Calculated properties

Formula & Symmetry & System & observed & Functional & Remark & Result \\
\hline
TaVSe5 & I4mm & at 1.5 GPa & - & DFT-PBE & - & near-Fermi-level density of states (DOS, window half-width ≈ 0.2 eV) 0.641 states/eV per atom; spin polarization around the Fermi energy 11.75 %; largest single-site spin moment (m_max) 0.364 Bohr magnetons \\
Zr2VN3 & Immm & - & - & DFT-PBE & - & near-Fermi-level density of states (DOS, window half-width ≈ 0.2 eV) 0.449 states/eV per atom; spin polarization around the Fermi energy 27.44 %; largest single-site spin moment (m_max) 1.476 Bohr magnetons \\
HfN & P63/mmc & +0.8% uniaxial strain along [0001] & - & DFT-r2SCAN & - & near-Fermi-level density of states (DOS, window half-width ≈ 0.2 eV) 0.251 states/eV per atom; E(ε) − E(0) 1.130 meV atom⁻¹; uniaxial stress (tension positive) 4.314 GPa \\
PtNi & P4/nmm & at the lattice parameters of RuNi & unstrained Ni0.5Pt0.5 (alloy, Fm-3m): ordered moment 0.28 μB (for Ni, magnetic diffuse neutron scattering) & DFT-PBE & - & near-Fermi-level density of states (DOS, window half-width ≈ 0.2 eV) 1.409 states/eV per atom; average Fermi velocity 2.923 10⁵ m/s; spin polarization around the Fermi energy -41.71 %; largest single-site spin moment (m_max) 0.665 Bohr magnetons; polarization-averaged intraband plasma energy 6.683 eV; unscreened plasma energy in the basal plane 7.059 eV \\
ScZnTlC2 & P-4m2 & at p = 10 GPa & - & RPBE & doubtful & near-Fermi-level density of states (DOS, window half-width ≈ 0.2 eV) 0.130 states/eV per atom \\
NbMoS2Se2 & P-6m2 & - & - & DFT (LDA) & - & near-Fermi-level density of states (DOS, window half-width ≈ 0.2 eV) 0.506 states/eV per atom \\
TaNbAsP & Pmm2 & -1.6% uniaxial strain along [010] & - & DFT-PBE & doubtful & near-Fermi-level density of states (DOS, window half-width ≈ 0.2 eV) 0.140 states/eV per atom \\
RbSrFe4As4 & C2/m & - & - & DFT-PBEsol & - & near-Fermi-level density of states (DOS, window half-width ≈ 0.2 eV) 0.796 states/eV per atom; spin polarization around the Fermi energy -32.70 % \\
body-centered cubic Li & - & - & - & DFT (LDA) & - & near-Fermi-level density of states (DOS, window half-width ≈ 0.2 eV) 0.485 states/eV per atom; average Fermi velocity 8.150 10⁵ m/s \\
MnSnN2 & P3m1 & +1.5% isotropic strain within the (0001) plane & - & rev-vdW-DF2 & - & near-Fermi-level density of states (DOS, window half-width ≈ 0.2 eV) 0.437 states/eV per atom; spin polarization around the Fermi energy -2.03 %; largest single-site spin moment (m_max) 2.370 Bohr magnetons; E(ε) − E(0) 4.909 meV atom⁻¹; half-trace of the in-plane stress tensor (compression negative) 3.614 GPa \\
Ge3SiC2 & P3m1 & at p = 0.5 GPa & - & DFT-PBEsol & - & near-Fermi-level density of states (DOS, window half-width ≈ 0.2 eV) 0.297 states/eV per atom \\
InBPSb & Pmm2 & - & - & DFT-PBEsol & - & near-Fermi-level density of states (DOS, window half-width ≈ 0.2 eV) 0.454 states/eV per atom; average Fermi velocity 6.846 10⁵ m/s \\
AlAg & C2/m & +1% isotropic strain within the (100) plane & - & DFT-r2SCAN & - & near-Fermi-level density of states (DOS, window half-width ≈ 0.2 eV) 0.347 states/eV per atom; average Fermi velocity 9.763 10⁵ m/s \\
ZrSn2O & Cmmm & - & - & AM05 & - & near-Fermi-level density of states (DOS, window half-width ≈ 0.2 eV) 0.375 states/eV per atom \\
PdNi & P-6m2 & - & - & DFT (LDA) & - & near-Fermi-level density of states (DOS, window half-width ≈ 0.2 eV) 1.968 states/eV per atom; average Fermi velocity 2.153 10⁵ m/s; spin polarization around the Fermi energy -79.36 %; largest single-site spin moment (m_max) 0.792 Bohr magnetons \\
Li2AuSn & F-43m & +1.2% isotropic strain within the (111) plane & - & revTPSS & - & near-Fermi-level density of states (DOS, window half-width ≈ 0.2 eV) 0.255 states/eV per atom; average Fermi velocity 10.50 10⁵ m/s \\